Calculated properties

DFT (PBEsol) gives the (010) TiMoCo2Si2 surface (Pmc21) (20.6 Å thin film) an average nearest-neighbor distance ⟨d_NN⟩ of 2.345 angstrom, a slab thickness between the outermost nuclei of 19.31 angstrom and a smallest interatomic separation of 2.230 angstrom.
SCAN gives chlorine incorporated on the sulfur sublattice in Sb2STe2 (R3m) (1/7 substitution) (remark: doubtful: it includes the strain energy of another functional's geometry) an energy of substitution of -0.48 eV.
DFT (PBE) predicts that the (0001) surface of Rh2O3 (R-3c) (4.7 Å film) has a workfunction of 5.11 eV.
r²SCAN+rVV10 gives K6MnO4 (P63mc) a maximum site-projected spin moment of 3.760 μB.
DFT (PBEsol) predicts that a (111)-oriented slab of ScIr3 (thickness ~9 Å, La replacing the outermost Sc atoms) (remark: doubtful) has an average DOS within approximately ±0.2 eV of the Fermi level of 0.812 states/eV per atom.
DFT (PBE) predicts that a (001)-oriented slab of titanium(IV) oxide (thickness ~9 Å, Se replacing the outermost O atoms) has a magnetic moment of 0.09 μB/atom.
MACE-MPA-0 (machine-learned potential) gives Ti2SiO6 (C2) an energy relative to the composition-weighted average of SiO2 and TiO2 in their P3221 forms of 19.88 meV per atom.
PBE+D3(BJ) gives VTaSe4 (P-6m2) a lattice parameter along the a axis of 3.367 angstrom and a c lattice constant of 12.46 angstrom.
DFT (PBE) predicts that a neutral tantalum vacancy in ZrTaC2 (P4/mmm) (supercell of 32 atoms) has an average DOS within approximately ±0.4 eV of the Fermi level of 0.237 states/eV per atom.
PW91 predicts that the (110) surface of SnSe2 (I-42d) (10.2 Å film) has an E_vac − E_CBM of 4.73 eV. In experiments on SnSe2 (P-3m1), the electron affinity is 5.18 eV (n-type).
DFT (PBE) predicts that the (11-20) ordered In0.5Al0.5Sb surface (R3m) (6.8 Å thin film) has an E_vac − E_CBM of 4.58 eV.
DFT (PBEsol) gives a neutral gallium vacancy (site 2 of 2) in ordered Ga0.4In0.6As (Cm) (pure-element reservoirs, 40-atom supercell) (remark: doubtful) a formation enthalpy of 2.93 eV.
DFT (PBEsol) gives RuIr (P-6m2) a lattice parameter along the a axis of 2.711 angstrom, a c lattice constant of 4.299 angstrom, a ρ of 17.80 g/cm³, an average nearest-neighbor distance ⟨d_NN⟩ of 2.659 angstrom and a smallest interatomic separation of 2.659 angstrom.
WC gives lead incorporated on the indium sublattice in Ag6InSn (P4/mmm) (1/4 substitution) (remark: doubtful: the k-mesh, or the interpolation on it, may be too coarse) an average DOS within approximately ±0.4 eV of the Fermi level of 0.263 states/eV per atom.
DFT (PBEsol) predicts that the (11-20) surface of CoCu3 (R-3m) (7.5 Å film) has a magnetic moment of 0.41 μB/atom.
TPSS gives cadmium incorporated on the gallium sublattice in In2GaAlAs4 (Pmm2) (1/4 substitution) (remark: doubtful: it includes the strain energy of another functional's geometry) an energy of substitution of 1.01 eV.
DFT (PBEsol) gives a neutral gallium vacancy (next to 1 Ga and 3 Te) in a sheet of Ga6Te3SeS2 (supercell of 36 atoms) a calculated maximum gap around the Fermi energy of 0.600 eV and a calculated ε(lowest unoccupied) − ε(highest occupied) of 0.000 eV.
DFT (PBE) predicts that PdSeS (Pca21) (remark: doubtful) has an average DOS within approximately ±0.4 eV of the Fermi level of 0.204 states/eV per atom.
DFT (PBE) predicts that silicon incorporated on the gallium sublattice (next to 1 As, 1 P and 2 Sb) in Ga2Al4As2PSb3 (Pm) (1/4 substitution) has a calculated ε(lowest unoccupied) − ε(highest occupied) of 0.000 eV.
Stillinger-Weber (force field) predicts that ZnHgCd2Te4 (C2) has an energy relative to the composition-weighted average of ZnCdTe2 and HgCdTe2 in their I-42d forms of 1.910 meV per atom.
rev-vdW-DF2 gives Sn substituting for Sb (site 2 of 2) in a sheet of GeSb2Se4 (1 in 8) a lattice parameter along the a axis of 3.981 angstrom, a distance between the outermost atomic planes of 10.56 angstrom, an average bond length at the dopant site (6 nearest neighbors) of 2.943 angstrom and a per-atom area change ΔA/A_0 of -0.359 %.
DFT (PBEsol) predicts that PdNiGaAl (P4mm) (remark: without LO-TO splitting) has a maximum zone-center phonon frequency (no LO-TO splitting) of 322 cm^-1.
HSE06@PBE predicts that Ga2AlP2As (P3m1) has a calculated maximum gap around the Fermi energy of 1.949 eV and a calculated ε(lowest unoccupied) − ε(highest occupied) of 1.949 eV.
DFT-LDA gives Fe substituting for Ni in NiSnSb2 (R3m) (1 in 7) an energy of substitution of 0.87 eV.
PBE+D3(BJ) gives the (11-20) wurtzite cadmium(II) telluride surface (9.4 Å thin film) (remark: doubtful: it includes the strain energy of another functional's geometry) a surface energy per unit area of 0.39 J m-2.
GFN1-xTB (tight binding) gives Si3C (P-4m2) an average DOS within approximately ±0.4 eV of the Fermi level of 0.112 states/eV per atom.
MACE-MPA-0 (machine-learned potential) gives Ga2AsBr (Pmn21) (remark: doubtful: it relaxed to a cell whose proportions differ from the given one's by over 8%) a ΔE_f of -0.32 eV/atom.
MACE-MPA-0 (machine-learned potential) gives nitrogen incorporated on the arsenic sublattice (site 2 of 2) in Ga7As4Sb3 (R3) (1/8 substitution) an energy of substitution of 1.02 eV.
DFT (PBEsol) predicts that bismuth incorporated on the tellurium sublattice in ordered ZnSe0.5Te0.5 (P-4m2) (1/8 substitution) has an energy of substitution of 2.06 eV.
DFT (r2SCAN) predicts that beta-tin elemental silicon (I41/amd) has an average DOS within approximately ±0.2 eV of the Fermi level of 0.330 states/eV per atom and an average v_F of 13.15 10⁵ m/s.
DFT (r2SCAN) gives an atomically thin sheet of alpha-germanium(II) sulfide (3-layer) an E_vac − E_CBM of 3.52 eV. Experiment gives GeS (Pnma) an electron affinity of 4.11 eV (photoemission ionisation energy minus band gap).
DFT-LDA predicts that a neutral silver vacancy in silver pertechnetate (I41/a) (supercell of 24 atoms) has a net spin magnetisation per cell of 0.999 μB and a maximum site-projected spin moment of 0.188 μB.